Calculated properties

According to DFT (r2SCAN), In3SnO6 in R-3, #148 has an energy of formation of -1.70 eV/atom.

According to r2SCAN+rVV10, Pb2TiO6 in P63/mmc, #194 has an energy of formation of -1.54 eV/atom.

According to DFT (r2SCAN), Ni7Fe2Si3O16 in R3m, #160 has an energy of formation of -1.85 eV/atom.

At the r2SCAN+rVV10 level, YPS4 in P21/c, #14 shows an energy of formation of -1.15 eV/atom.

According to DFT (r2SCAN), TbZrVO6 in P4/nmm, #129 has an energy of formation of -3.21 eV/atom.

According to r2SCAN+rVV10, NiZnAsBr in P3m1, #156 has an energy of formation of -0.37 eV/atom.

According to DFT (r2SCAN), Co4Ni in I4/m, #87 has an energy of formation of 0.01 eV/atom.

At the DFT (r2SCAN) level, YAuF6 in C2/c, #15 shows an energy of formation of -2.77 eV/atom.

According to DFT (r2SCAN), Mn2Ni3Si3 in P21/m, #11 (spin polarization neglected) has an energy of formation of -0.25 eV/atom.

According to r2SCAN+rVV10, Y2Cu3As4 in P4/nmm, #129 has an energy of formation of -0.78 eV/atom.

At the r2SCAN+U level, Cr2VO5 in C2/c, #15 shows an energy of formation of -2.38 eV/atom.

At the r2SCAN+U level, Ti3O5 in Cm, #8 shows an energy of formation of -3.22 eV/atom. In the lab, Ti3O5 (C2/m) shows a formation enthalpy of -2459 kJ/mol (298 K, Kubaschewski thermochemical tables).